Simulation summary

| Formula | Symmetry | System | Theory | Result | observed |
|---|---|---|---|---|---|
| CdBr2 | - | two-dimensional structure | PBEsol | valence band maximum below the vacuum level 7.17 eV | - |
| HfO2 | P4_2/nmc, No. 137 | biaxially strained by +1% in the (001) plane | HSE06@PBE | theoretical direct gap Eg,dir 6.468 eV | unstrained HfO2 (phase not stated): smallest direct gap = 5.9 eV |
| Li3Ag2 | P4/mmm | - | PBE | heat of formation -0.19 eV atom⁻¹ | - |
| AlGaN2 | P4/mmm, No. 123 | - | PBE | theoretical E_gap 0.96 eV | - |
| Bi2Te2Se | - | two-dimensional structure, in-plane strain: +1%, biaxial | WC | effective mass of electrons 0.08 m_e | - |
| BiInO2Te | I4mm | - | SevenNet-l3i5 (machine-learned potential) | heat of formation -0.96 eV atom⁻¹ | - |
| rock-salt HfN | - | pressurized to 20 GPa | MACE-MPA-0 (machine-learned potential) | volume 11.0 Å3/atom | HfN (Fm-3m) at ambient pressure: volume = 11.53 Å³/atom (diffraction) |
| C40 NbSi2 | - | biaxially strained by -1.2% in the (0001) plane | MACE-MPA-0 (machine-learned potential) | volume 14.4 Å3/atom | unstrained NbSi2 (P6222): volume = 14.60 Å³/atom (diffraction) |
| MoWGeSi3 | Cm, No. 8 | biaxially strained by +3% in the (001) plane | PBEsol | maximum first-shell Mo–neighbour separation r_max 2.744 angstrom; strain along the (001) plane normal -1.392 % | - |
| YScO3 | P3m1, No. 156 | - | PBEsol | crystal density 4.989 g/cm³; ⟨dNN⟩ 2.153 angstrom; a 3.513 angstrom; lattice parameter c 5.662 angstrom; mean bond length between the Sc site and its 7 nearest neighbours 2.265 angstrom | YScO3 (perovskite, Pnma): density = 4.931 g/cm³ (from unit-cell volume) |
| ScGaO3 | R32 | - | PBE | isotropic shear modulus μ (Hill approximation) 77.34 GPa; Young's modulus (Voigt–Reuss–Hill average) 203.3 GPa; elastic stiffness constant C11 313.7 GPa; elastic stiffness constant C12 146.8 GPa; elastic stiffness constant C13 116.0 GPa | - |
| TaTiC2 | P4/mmm, No. 123 | - | PET-MAD-S 1.6 (machine-learned potential) | heat of formation -0.95 eV atom⁻¹ | - |